Computed values

| Formula | Symmetry | System | Method | Remark | Result | experiment |
|---|---|---|---|---|---|---|
| rhombohedral LiIrBi$_{2}$O$_{6}$ | R3 | -2.4% biaxial strain parallel to (11-20) | r2SCAN meta-GGA | - | softest optical mode frequency at q = 0 (negative if unstable) 90.80 1/cm | - |
| hexagonal CuSnO$_{2}$ | P6$_{3}$/mmc | - | MVS | - | net spin moment 0.30 Bohr magnetons per atom | - |
| cubic Lu$_{4}$C$_{3}$ | I-43d | - | DFT (PBEsol) | - | atomic volume 15.2 Å^3/atom | - |
| In4S4TeSe | Imm2 | - | r2SCAN meta-GGA | without LO-TO splitting | highest optical phonon frequency at Γ 345 1/cm | - |
| tetragonal Mn$_{4}$Pt$_{3}$Ni | P4/mmm | - | DFT (PBEsol) | - | softest optical mode frequency at q = 0 (negative if unstable) 61.94 1/cm | - |
| beta-NaFeO2-type ZnGeN$_{2}$ | - | uniaxial strain ∥ [100]: -1% | PET-MAD-S 1.6 (machine-learned potential) | - | atomic volume 11.3 Å^3/atom | unstrained ZnGeN2 (Pna21): volume = 11.40 Å³/atom (diffraction) |
| hexagonal SrPdAg$_{4}$ | P-6m2 | - | r2SCAN meta-GGA | - | a-axis lattice constant 5.619 Å; unit-cell edge length c 4.569 Å; mass density 8.315 g/cc; average nearest-neighbor distance 2.871 Å; min. Sr–1NN distance 3.244 Å; longest Sr bond length in the first coordination shell 3.621 Å | - |
| tetragonal ordered Sr$_{0.75}$Ba$_{0.25}$S | P4/mmm | - | MACE-MPA-0+D3(BJ) (machine-learned potential) | without LO-TO splitting | highest optical phonon frequency at Γ 250 1/cm | - |
| orthorhombic PdGa$_{3}$ | Cmcm | - | DFT (PBEsol) | doubtful: it relaxed to a cell whose proportions differ from the given one's by over 8% | average DOS within approximately ±0.2 eV of the Fermi level 0.300 states/eV per atom | - |
| In2S3 | Imm2 | - | PBEsol+D3(BJ) | - | atomic volume 24.0 Å^3/atom | In2S3 (R-3c): volume = 21.83 Å³/atom (diffraction) |
| orthorhombic ZrGe$_{2}$ | Cmcm | - | r2SCAN meta-GGA | - | average DOS within approximately ±0.2 eV of the Fermi level 0.268 states/eV per atom | - |
| orthorhombic MoP$_{2}$ | Cmc2$_{1}$ | uniaxial strain ∥ [100]: -1.5% | PET-OMat-S (machine-learned potential) | - | atomic volume 14.7 Å^3/atom | - |
| tetragonal LaRuSi$_{3}$ | I4mm | - | HSE12s | without LO-TO splitting | highest optical phonon frequency at Γ 392 1/cm | - |
| tetragonal CuInSn | P4/nmm | - | DFT (PBEsol) | - | elastic stiffness c33 112.2 GPa; elastic stiffness c44 23.21 GPa; direction-averaged ω$_{p}$ 7.315 eV; ω$_{p}$ (basal plane) 7.441 eV; Drude plasma frequency for light polarized along c 7.056 eV; orientation-averaged ρλ product 10.08 10⁻¹⁶ Ω m² | - |
| tetragonal WGe$_{2}$ | I4/mmm | - | SevenNet-l3i5 (machine-learned potential) | without LO-TO splitting | highest optical phonon frequency at Γ 262 1/cm | - |
| tetragonal TaAu | P4/nmm | - | MS2 | - | atomic volume 17.1 Å^3/atom | - |